DFT results

Calculations on Hg3SeTe2 in P-3m1 with SevenNet-l3i5 (machine-learned potential) yield a mean atomic volume of 27.6 Å^3/atom. With GFN1-xTB (tight binding), we obtain for SnSi3 in P3 a mean atomic volume of 24.0 Å^3/atom. Measurements on CoSi2 (Fm-3m) at ambient pressure find a volume of 12.87 Å³/atom (diffraction). With DFT (PBEsol), we obtain for CoSi2 in P-3m1 (at p = 4 GPa) a mean atomic volume of 11.7 Å^3/atom. With MACE-MPA-0 (machine-learned potential), we obtain for Nb4CN3 in Imm2 a mean atomic volume of 11.1 Å^3/atom. Calculations on MoSeTe in P6_3mc (under biaxial strain of +0.5% in the (0001) plane) with rev-vdW-DF2 yield a mean atomic volume of 23.1 Å^3/atom. With rigid-ion Morse (force field), we obtain for BaO6SrZr2 in Amm2 (remark: doubtful) a mean atomic volume of 14.6 Å^3/atom. Calculations on Al4As3N in P-43m with r2SCAN meta-GGA yield a mean atomic volume of 18.9 Å^3/atom. With rev-vdW-DF2, we obtain for InGa3N3Sb in P3m1 (-1.5% biaxial strain in the (0001) plane) a mean atomic volume of 15.6 Å^3/atom. Calculations on Mo2NbW2 in Cm (under biaxial strain of +3.6% in the (001) plane) with DFT (PBE) yield a mean atomic volume of 17.0 Å^3/atom. Measurements on NNb (Fm-3m) find a volume of 10.47 Å³/atom (diffraction). With MACE-MPA-0 (machine-learned potential), we obtain for NNb in P6_3mc a mean atomic volume of 13.0 Å^3/atom. With DFT (PBE), we obtain for TmIrNiAs2 in P4/nmm a mean atomic volume of 17.2 Å^3/atom. With DFT (PBE), we obtain for WReP4 in Cm a mean atomic volume of 14.7 Å^3/atom. When unstrained SrTiO3 (Pm-3m) is measured, the volume is 11.91 Å³/atom (diffraction). With PET-OMat-S (machine-learned potential), we obtain for cubic SrTiO3 in Pm-3m (+4.5% biaxial strain in the (001) plane) a mean atomic volume of 13.1 Å^3/atom. Calculations on VMnN in I41md (+1.5% uniaxial strain along [100]) with DFT (PBE) (remark: doubtful) yield a mean atomic volume of 10.3 Å^3/atom. Calculations on ZrTi4N5 in Immm with PET-OMAD-S (machine-learned potential) yield a mean atomic volume of 9.8 Å^3/atom. When unstrained HgS (F-43m) is measured, the volume is 25.05 Å³/atom (diffraction). Calculations on HgS in P6_3mc (under biaxial strain of -1% in the (10-10) plane) with SevenNet-l3i5+D3(BJ) (machine-learned potential) yield a mean atomic volume of 25.9 Å^3/atom. With PBE+D3, we obtain for 1T-SSeSn ([11-20] axis strained uniaxially by +3.6%) a mean atomic volume of 25.3 Å^3/atom. Calculations on BiGeScTe4 in Cmme with DFT (PBEsol) yield a mean atomic volume of 30.6 Å^3/atom. Calculations on BiGeSb3Se7 in P3m1 with rev-vdW-DF2 yield a mean atomic volume of 26.7 Å^3/atom. As measured, AlO3Y (P63/mmc) has a volume of 12.34 Å³/atom (diffraction). With AM05, we obtain for AlO3Y in R32 a mean atomic volume of 11.4 Å^3/atom. Experimentally, unstrained Li2MnO3 (C2/m) has a volume of 8.24 Å³/atom (diffraction). Calculations on layered Li2MnO3 in C2/m ([100] axis strained uniaxially by -1.5%) with MACE-MPA-0 (machine-learned potential) (remark: not the ground state) yield a mean atomic volume of 8.6 Å^3/atom. Experimentally, TeZn (F-43m) has a volume of 28.22 Å³/atom (diffraction). Calculations on TeZn in F-43m with PET-MAD-S 1.6 (machine-learned potential) yield a mean atomic volume of 28.5 Å^3/atom. When Rh (Fm-3m) is measured, the volume is 13.75 Å³/atom (diffraction). Calculations on hexagonal close-packed Rh with DFT (PBE) yield a mean atomic volume of 14.2 Å^3/atom. Calculations on In2GaBi3 in C222 (+1.6% biaxial strain in the (100) plane) with DFT (PBEsol) yield a mean atomic volume of 28.6 Å^3/atom.